When manganous sulfide (space group Cmc2<sub>1</sub>, No. 36) (uniaxial strain ε = -1.5% along [100]) is calculated with DFT-PBE, the largest spin moment on one atom is 4.029 μB, the energy relative to the unstrained cell is 0.825 meV/atom and the uniaxial stress, positive in tension is -0.786 GPa. In experiments on unstrained MnS (α, Fm-3m), the ordered moment is 5 μB (for Mn, low temperature, neutron diffraction). We ran DFT-PBEsol on FeNiPt<sub>2</sub> (space group Cmmm, No. 65) (+2% equibiaxial strain in (001), other strain components zero) and found that its calculated band gap is 0.0 eV. We ran DFT (LDA) on Mo<sub>4</sub>N<sub>5</sub>Y (space group P4/mmm, No. 123) (uniaxial strain ε = +3% along [001]) and found that its density of states within about 0.2 eV of the Fermi level is 0.763 states/eV per atom. We ran DFT-PBEsol on AlInO<sub>3</sub> (space group R-3, No. 148) and found that its bulk modulus is 199 GPa. We ran DFT-PBEsol on AsCdGeP (space group R3m, No. 160) and found that its energy of formation is 0.1 eV per atom. When Ag<sub>2</sub>BrCl<sub>2</sub>Li (space group P3m1, No. 156) (-1.5% (0001) biaxial strain) is calculated with PET-MAD-S 1.6+D3(BJ) (machine-learned potential), the volume is 20 Å³ per atom. When rammelsbergite (NiAs2) (space group Pnnm) is calculated with WC, the volume is 16 Å³ per atom. As measured, it has a volume of 16.29 Å³/atom (diffraction). When Co<sub>2</sub>O<sub>8</sub>TiW (space group Amm2, No. 38) is calculated with PET-OMat-S (machine-learned potential) (remark: not the ground state), the shear modulus (Hill average) is 33.90 GPa and the Young's modulus (Hill average) is 85.96 GPa. We ran DFT-PBE on GaN<sub>3</sub>Sc<sub>2</sub> (space group I4/mmm, No. 139) and found that its hole mass (harmonic mean over directions) is 0.351 m_e. When Al<sub>3</sub>As<sub>2</sub>Ga<sub>2</sub>P<sub>3</sub> (space group R3m, No. 160) (+0.75% (0001) biaxial strain) is calculated with GFN1-xTB (tight binding), the volume is 22 Å³ per atom. We ran SCAN on GeTa (space group P6<sub>3</sub>/mmc, No. 194) and found that its density of states within about 0.2 eV of the Fermi level is 0.782 states/eV per atom and its mean Fermi velocity is 4.202 10⁵ m/s. We ran MACE-MPA-0 (machine-learned potential) on FeNi<sub>3</sub>Pt<sub>3</sub>Ti (space group P-4m2, No. 115) and found that its shear modulus (Hill average) is 98.02 GPa, its Young's modulus (Hill average) is 256.3 GPa, its elastic constant C11 is 314.3 GPa, its elastic constant C12 is 175.0 GPa, its elastic constant C13 is 173.2 GPa and its elastic constant C33 is 323.8 GPa. We ran PET-MAD-S 1.6 (machine-learned potential) on O<sub>2</sub>PdSr (space group P4/mmm, No. 123) (-1% (100) biaxial strain) and found that its energy relative to the unstrained cell is 2.123 meV/atom and its mean in-plane stress, positive in tension is -2.527 GPa. When ordered WS<sub>1.25</sub>Te<sub>0.75</sub> (space group Pm, No. 6) (at a pressure of 4 GPa) is calculated with PBE+D3(BJ), the volume is 19 Å³ per atom. We ran DFT-r2SCAN on yttrium orthoniobate (space group P2<sub>1</sub>, No. 4) (-3% (001) biaxial strain) and found that its lattice constant a is 5.038 Å, its lattice constant b is 5.038 Å, its lattice constant c is 5.502 Å, its density is 5.878 g/cm³, its mean distance to the nearest neighbour is 2.011 Å and its longest distance from O to its first shell of neighbours is 2.423 Å. When unstrained YNbO4 (C2/c) is measured, the density is 5.52 g/cm³. We ran GFN1-xTB (tight binding) on ordered Si<sub>0.5</sub>Sn<sub>0.5</sub> (space group P6<sub>3</sub>mc, No. 186) (+2% [1-100] uniaxial strain, lateral dimensions fixed) and found that its lowest optical phonon at the zone centre (negative if imaginary) is 29.48 cm⁻¹. When Ge<sub>3</sub>Pb<sub>3</sub>Sn<sub>2</sub> (space group P3m1, No. 156) is calculated with DFT-PBE (remark: without LO-TO splitting), the top optical phonon is 188 cm⁻¹. We ran PET-OMat-S (machine-learned potential) on 3R-copper aluminum dioxide and found that its lowest optical phonon at the zone centre (negative if imaginary) is 146.2 cm⁻¹. When 4H-germanium carbide is calculated with GFN1-xTB (tight binding), the volume is 12 Å³ per atom. When C<sub>2</sub>HfSiTa<sub>2</sub> (space group P-3m1, No. 164) is calculated with vdW-DF-cx, the volume is 13 Å³ per atom. We ran DFT-PBEsol on HfRu<sub>2</sub>W (space group Pmmm, No. 47) and found that its volume is 16 Å³ per atom. We ran r²SCAN+rVV10 on Bi<sub>2</sub>GeI<sub>2</sub>Sb<sub>2</sub> (space group R-3m, No. 166) and found that its energy of formation is -0.2 eV per atom. We ran DFT-PBEsol on In<sub>2</sub>LiRu (space group Fm-3m, No. 225) (+4.5% equibiaxial strain in (110), other strain components zero) and found that its lowest optical phonon at the zone centre (negative if imaginary) is 94.54 cm⁻¹. We ran MS2 on hexagonal BaSe<sub>3</sub>V (space group P6<sub>3</sub>/mmc, No. 194) (↑↓↑↓ spin stacking of (0001) planes) (remark: doubtful: it includes the strain energy of another functional's geometry) and found that its energy relative to the ferromagnetic start is 216.3 meV per V atom. We ran PBE+D3(BJ) on CdI2-type stannic selenide (-1.5% (0001) biaxial strain) and found that its volume is 25 Å³ per atom. Measurements on unstrained SnSe2 (P-3m1) find a volume of 25.73 Å³/atom (diffraction). We ran DFT-PBEsol on L12 YAl3 (space group Pm-3m) and found that its bulk modulus is 81 GPa. We ran DFT-r2SCAN on NbO<sub>8</sub>ScTaY (space group P2, No. 3) (uniaxial strain ε = -2.4% along [001]) and found that its calculated band gap is 4.1 eV. When BNi<sub>4</sub>Y (space group P6/mmm, No. 191) (uniaxial strain ε = -1.5% along [11-20]) is calculated with DFT-r2SCAN, the density of states within about 0.4 eV of the Fermi level is 0.522 states/eV per atom. We ran DFT-r2SCAN on TaV2MoO6 (space group R3) (remark: doubtful) and found that its density of states within about 0.2 eV of the Fermi level is 0.416 states/eV per atom, its spin polarisation near the Fermi level is 99.61 % and its largest spin moment on one atom is 1.810 μB. We ran DFT-PBEsol on C<sub>5</sub>GeSi<sub>5</sub>Sn (space group Cm, No. 8) (+1% (001) biaxial strain) and found that its volume is 17 Å³ per atom. When CuRh (space group Pmma, No. 51) (uniaxial strain ε = +2.4% along [010]) is calculated with PBE+D2, the net moment is 0.3 μB per atom. We ran DFT-PBEsol on Fe<sub>3</sub>InO<sub>6</sub> (space group R3, No. 146) (-1.5% (0001) biaxial strain) (remark: doubtful) and found that its energy relative to the unstrained cell is 5.596 meV/atom.